DFT results

## Cu2InAlO4 in P2/m, +1% biaxial strain in the (100) plane
PBEsol+U results
mean electron effective mass: 0.47 electron masses

## VMoIr10 in Imm2
SG4 results
volume: 14 Å³ per atom

## α-Fe, -2.4% uniaxial strain along [111]
MVS results
net magnetic moment: 2.6 μB per atom
measured: unstrained Fe (Im-3m): saturation moment per atom = 2.2 μB (bulk)

## Ge in C2/m
DFT (r2SCAN) results
volume: 24 Å³ per atom
measured: Ge (Fd-3m): volume = 22.64 Å³/atom (298 K, diffraction)

## MgPd2O3 in C2/m
PET-OMat-S (machine-learned potential) results
lowest optical phonon at the zone centre (negative if imaginary): 89.29 cm⁻¹

## MgTa2Pt4Zn in R-3m
r2SCAN+SOC results
density of states within about 0.2 eV of the Fermi level: 0.586 states/eV per atom

## PuRh3 in Pm-3m, +3.6% biaxial strain in the (111) plane
hybrid DFT (HSE06) results
remark: doubtful: the cells may be in different spin or electronic states, so their differences needn't come from the stated change
density of states within about 0.2 eV of the Fermi level: 0.859 states/eV per atom
mean Fermi velocity: 3.859 10⁵ m/s
energy relative to the unstrained cell: -31.35 meV/atom
mean in-plane stress, positive in tension: 11.91 GPa

## Rh7Ge in Pmm2
DFT (PBEsol) results
theoretical band gap: 0.0 eV

## IrPt2Al4 in C2/m
DFT (r2SCAN) results
mean distance from the Al site to its 5 nearest neighbours: 2.577 Å

## KTlCl4 in I41/a, +4.5% biaxial strain in the (100) plane
hybrid DFT (HSE06) results
volume: 34 Å³ per atom
measured: unstrained KTlCl4 (I41/a): volume = 30.33 Å³/atom (diffraction)

## HfTiW2Si4 in Pmmm
hybrid DFT (HSE06) results
volume: 15 Å³ per atom

## TaNbWMo in P4/nmm
PBEsol+DMFT results
largest lasting moment of a d shell in the paramagnet: 0.079 μB
largest instantaneous moment of a d shell: 1.737 μB
mass enhancement of the quasiparticles: 1.045

## WGe2 in I4/mmm, +2.4% biaxial strain in the (110) plane, other dimensions held
DFT (r2SCAN) results
mean distance to the nearest neighbour: 2.700 Å
shortest distance from Ge to its first shell of neighbours: 2.696 Å
longest distance from Ge to its first shell of neighbours: 2.841 Å

## BaCa2Sc4O9 in R-3m
mBEEF results
mean electron effective mass: 0.74 electron masses

## MgY2Te4 in R-3m
HSE06+D3(BJ) results
theoretical smallest direct gap: 2.578 eV

## NiAgAl4 in P4/mmm
SevenNet-l3i5 (machine-learned potential) results
shear modulus (Hill average): 28.03 GPa
Young's modulus (Hill average): 76.32 GPa
elastic constant C11: 127.9 GPa
elastic constant C12: 80.76 GPa
elastic constant C13: 75.16 GPa
elastic constant C33: 112.1 GPa